Ba₃CuIrO₆ (space group C2/c, monoclinic) by DFT (r2SCAN) → largest atomic moment 0.59 μB, magnetisation 0.00 T, lead of parallel spins over the best other order -2 meV per magnetic atom
La2NiMnO6 (space group P21/c) by r2SCAN+U fit to orders, Monte Carlo → Curie temperature by the fit to orders 273 K [experiment: Curie temperature = 288 K (roughly, by SQUID magnetometry, on a single crystal)]
HoNiAl₂ (space group Cmcm, orthorhombic) by DFT (r2SCAN) → formation energy -0.7 eV/atom
cubic potassium hexafluoroantimonate(V) by G0W0 with spin-orbit coupling → calculated band gap 10.7 eV
HoAu₃ (space group Pm3̄m, cubic) by DFT (PBE) → bulk modulus 102 GPa
TiAsTe (space group Immm, orthorhombic) by DFT (PBE) → magnetic moment 0.0 μB/atom
TaNF (space group P2₁/c, monoclinic) by DFT (r2SCAN) → volume 12 Å³/atom
TlCoO2 (space group I-42d) by r2SCAN+U → largest atomic moment 2.73 μB, magnetisation 0.00 T, lead of parallel spins over the best other order -285 meV per magnetic atom
Sr5Re2O12 (space group R-3) by DFT (r2SCAN) → density 6.12 g/cm³, energy above competing phases 70 meV/atom, cohesive energy 5.67 eV/atom
NbMnH₇ (space group C2/c, monoclinic) by a test of r2SCAN's magnetic order (no splitting calculated) → mean altermagnetic splitting in HSE06 0.000 eV
CsCr₃OS₃ (space group Cmmm, orthorhombic) by DFT (r2SCAN) → magnetic moment 0.0 μB/atom
Nd₂MgSiO₆ (space group P2₁/c, monoclinic) by DFT (PBE) (remark: 4f moments left out) → magnetic moment 0.0 μB/atom
AgInSi₂As₄ (space group I4̄, tetragonal) by r2SCAN+rVV10 → density 5.16 g/cm³, energy above competing phases 36 meV/atom, cohesive energy 3.58 eV/atom
SrHg₂ (space group P6/mmm, hexagonal) by DFT (r2SCAN) → formation energy -0.6 eV/atom
K₂PtP₂ (space group Cmcm, orthorhombic) by DFT (r2SCAN) → volume 25 Å³/atom
PbRuO(BO3) (space group Pnma) by DFT (r2SCAN) → largest atomic moment 0.63 μB, magnetisation 0.13 T, lead of parallel spins over the best other order 2 meV per magnetic atom